| crystal | symmetry | case | theory | remark | result | lab value |
|---|---|---|---|---|---|---|
| Ni₃Sn₄ | C2/m, #12 | - | r²SCAN | - | zero-point lattice expansion ΔV/V 0.45 % of volume; equilibrium volume at 300 K 17.98 Å³ per atom; density at 300 K 8.59 g/cm3; static bulk modulus B0 111 GPa; 0 K bulk modulus 109 GPa; 300 K bulk modulus 104 GPa | volume = 17.86 Å³/atom (diffraction), density = 8.65 g/cm³ (298 K) |
| CaMg5Sb4 | P-3m1 | - | r²SCAN and r²SCAN+rVV10 | - | low-frequency dielectric constant 20 | - |
| Ca3Ga3TaSi2O14 | P321 | electrons | HSE06 + SOC | - | thermopower at 600 K for a doping level of 1e+18 cm⁻³ -585 μV K⁻¹; thermopower at 600 K for a doping level of 1e+19 cm⁻³ -388 μV K⁻¹; thermopower at 600 K for a doping level of 1e+20 cm⁻³ -206 μV K⁻¹; thermopower at 600 K for a doping level of 1e+21 cm⁻³ -71 μV K⁻¹ | - |
| FeRuP4 | P2/m | electrons | r²SCAN + SOC | The undoped crystal's own electrons and holes change the coefficient by 10 μV/K or more up to 10¹⁹ per cm³ at 600 K and up to 10²⁰ at 900 K, and the second set's often at heavier doping and lower temperature too. Those values, of which some even have their sign reversed, hang on the gap, and on giving electrons and holes the same relaxation time. r2SCAN usually makes a gap too narrow. HSE06 gives these bands a gap of 1.11 eV | maximum PF/τ at 300 K 13 ×10¹⁰ W/(m K² s); maximum PF/τ at 600 K 33 ×10¹⁰ W/(m K² s); maximum PF/τ at 900 K 50 ×10¹⁰ W/(m K² s) | - |
| Y₅S₇ | C2/m, #12 | - | r²SCAN | - | unscreened plasma frequency 2.1 eV; rms electron speed at EF 0.59 ×10⁶ m/s; ω_log 19 meV; ħω̄_2 23 meV; product λ⟨ω²⟩ of electron-phonon coupling strength and mean-square phonon energy 140 meV²; phonon energy at which the cumulative electron-phonon coupling λ(ω) reaches half its total 19 meV | - |
| Zn₃BeO₄ | Pmn2₁, #31 | - | r²SCAN | - | low-frequency dielectric constant 9 | - |
| biphosphammite (NH₆PO₄) | - | - | r²SCAN | has imaginary modes; without LO-TO splitting | top zone-centre optical mode 3295 1/cm | - |
| CaAl₄Te₇ | Pmn2₁, #31 | at a temperature of 600 K | r²SCAN+rVV10 | - | lattice thermal conductivity along the a axis within a single 100 nm grain 0.49 W/m-K; b-axis κph within one 100 nm crystallite 0.72 W/m-K; intragrain lattice thermal conductivity along c for a grain size of 100 nm 0.74 W/m-K | - |
| Ca₂BiF | P2₁/c, #14 | - | r²SCAN + SOC | The undoped crystal's own electrons and holes change the coefficient by 10 μV/K or more up to 10¹⁸ per cm³ at 900 K, and the second set's often at heavier doping and lower temperature too. Those values hang on the gap, and on giving electrons and holes the same relaxation time. r2SCAN usually makes a gap too narrow | thermoelectric power of the undoped crystal along its lowest-resistivity direction at 600 K 223 μV K⁻¹; thermoelectric power of the undoped crystal along its lowest-resistivity direction at 900 K 172 μV K⁻¹; intrinsic S at T = 600 K along the principal axis with the second-largest σ 111 μV K⁻¹; intrinsic S at T = 900 K along the principal axis with the second-largest σ 152 μV K⁻¹; Seebeck coefficient S of the undoped material at 600 K along the principal axis of lowest conductivity -835 μV K⁻¹; Seebeck coefficient S of the undoped material at 900 K along the principal axis of lowest conductivity -765 μV K⁻¹ | - |
| Na₂LiIrO₄ | P2/m, #10 | - | r²SCAN | - | formation energy -1.5 eV atom⁻¹ | - |
| Mg₂Ni₂Ta₂O₉ | P3̄c1, #165 | - | r²SCAN+U | - | magnesium phonon band centre 331 1/cm; nickel phonon band centre 215 1/cm; tantalum phonon band centre 181 1/cm; oxygen phonon band centre 463 1/cm | - |
| Al6Ge5 | R-3c | - | r²SCAN | - | band gap energy Eg at T = 300 K (r2SCAN) 0.51 eV | - |